C5H5NO4S (P212121): theory against experiment

Volume. Calculations give 9.42 Å³/atom with r²SCAN+rVV10. Measurements give 9.94 Å³/atom (293 K, diffraction).